Simulation summary

1. Mg5Se2Te3 [C2/m, #12], (100) slab, film thickness 13.7 Å: PBEsol ionization energy 5.29 eV
2. beryllium zinc oxide (BeZnO2) [I-42d, #122], (110) slab, film thickness 6.0 Å: PBEsol ionization energy 6.32 eV
3. SiS2 [Pa-3, #205], (001) slab, film thickness 11.4 Å: revPBE (remark: doubtful: the cells may differ in a second way, such as a distortion that only some of them made, so their differences needn't come from the stated change) ionization energy 5.21 eV
4. indium iodide (InI) [Cmcm, #63], (001) slab, film thickness 11.7 Å: r2SCAN ionization energy 5.49 eV
5. rutile (TiO2), (100) slab, film thickness 11.6 Å: PBE ionization energy 7.62 eV; vs measured: TiO2 (P42/mnm): ionisation energy 7.36 eV (single crystal, (001) face, photoelectron spectroscopy)
6. Ge [Ia-3], (110) surface, 4.9 Å film, hydrogen-capped: PBE ionization energy 4.89 eV
7. lead tin sulfide (PbSnS2) [R-3m, #166], (10-10) slab, film thickness 4.8 Å: PBEsol ionization energy 4.96 eV
8. Cd5S4Se [R3m, #160], (11-20) slab, film thickness 4.2 Å: PBEsol ionization energy 5.91 eV